Calculated properties

Q: What does DFT-PBE give for WVZr in Imma?
A: The theoretical band-gap energy is 0.00 eV.

Q: What does DFT-r2SCAN give for IrFe in P4/nmm?
A: The total magnetic moment per atom is 0.00 μ_B/atom.

Q: What does DFT-r2SCAN give for MoZnO₄ in I4₁/a?
A: The density is 5.55 g cm⁻³, the energy relative to competing phases is 81 meV atom⁻¹ and the cohesive energy is 4.98 eV/atom.
Experiment gives MoZnO4 (P-1) a density of 4.34 g/cm³.

Task: estimate the DFT-PBE result for alpha-Li₃N.
Answer: total magnetic moment per atom 0.00 μ_B/atom

Q: What does DFT-r2SCAN give for CuLiO₂ in C2/m?
A: The density is 4.58 g cm⁻³ and the cohesive energy is 4.04 eV/atom.

Task: estimate the DFT-r2SCAN result for K2AgCuF6 in P4/mmm (remark: the magnetic order is undecided).
Answer: total magnetic moment per atom 0.00 μ_B/atom

Q: What does DFT-HSE06 give for Ti₄La₂O₁₁ in C2/m?
A: The theoretical band-gap energy is 3.77 eV.

Task: estimate the DFT-r2SCAN result for CeCoSi in Pnma.
Answer: largest local moment 1.16 μ_B, μ_0M_s 0.19 T, absolute DOS spin polarization at EF 15 % and min(E_non-FM) − EFM 8 meV per magnetic atom

Q: What does DFT-r2SCAN give for YbLi₂O₂ in P3̄m1?
A: The heat of formation is -2.39 eV/atom.

Task: estimate the DFT-r2SCAN result for Mn2CoNiAs2 in P-4m2.
Answer: volume 14.4 Å³/atom

Q: What does r²SCAN+rVV10 give for HfGaSe₃ in P3m1?
A: The volume is 25.1 Å³/atom.

Task: estimate the PBE linear response, mean field result for AgMnTe2 in I-42d (transition: Curie).
Answer: TC^MFA (linear response) 457 K

Q: What does r²SCAN+U give for MnPdF4 in P21/c?
A: The density is 5.35 g cm⁻³ and the energy relative to competing phases is 17 meV atom⁻¹.

Task: estimate the DFT-r2SCAN result for Rb3LiO2 in P42/mnm.
Answer: total magnetic moment per atom 0.00 μ_B/atom

Task: estimate the r²SCAN+rVV10 result for Fe₂CuNaO₄ in P2₁.
Answer: theoretical smallest valence-to-conduction band separation at the same k-point 1.77 eV

Task: estimate the r²SCAN+rVV10 result for double perovskite LaNaCs₂Cl₆.
Answer: heat of formation -2.53 eV/atom
When it is measured, the formation enthalpy is -2391 kJ/mol, or -2.478 eV/atom (ideal cryolite (elpasolite), cubic, single crystal, 298 K, solution calorimetry with thermochemical cycle).

Task: estimate the DFT-r2SCAN result for CdS₂O₇ in P1̄.
Answer: density 3.24 g cm⁻³, energy relative to competing phases 9 meV atom⁻¹ and cohesive energy 4.09 eV/atom

Task: estimate the DFT-PBE result for IrPtF₈ in C2.
Answer: density 6.46 g cm⁻³, energy relative to competing phases 54 meV atom⁻¹, cohesive energy 3.52 eV/atom and N(EF) 0.54 per eV per atom

Task: estimate the DFT-HSE06 result for NbAgO₃ in R3c.
Answer: theoretical band-gap energy 3.49 eV
Experimentally, NbAgO3 (phase not stated) has a band gap of 2.9 eV.

Task: estimate the r²SCAN+D4 result for Bi₂Sb₄Te₇Se₂ in P3̄m1.
Answer: heat of formation -0.20 eV/atom

Q: What does DFT-r2SCAN give for VZrSb in I4/mmm?
A: The volume is 19.5 Å³/atom.

Task: estimate the DFT-r2SCAN result for Pt₃La₄Ge₄ in Cm.
Answer: theoretical band-gap energy 0.00 eV

Q: What does DFT-r2SCAN give for LuRh3H in Pm-3m?
A: The volume is 12.9 Å³/atom.

Task: estimate the DFT-r2SCAN result for Lu2ZrO3F4 in Aem2.
Answer: heat of formation -4.11 eV/atom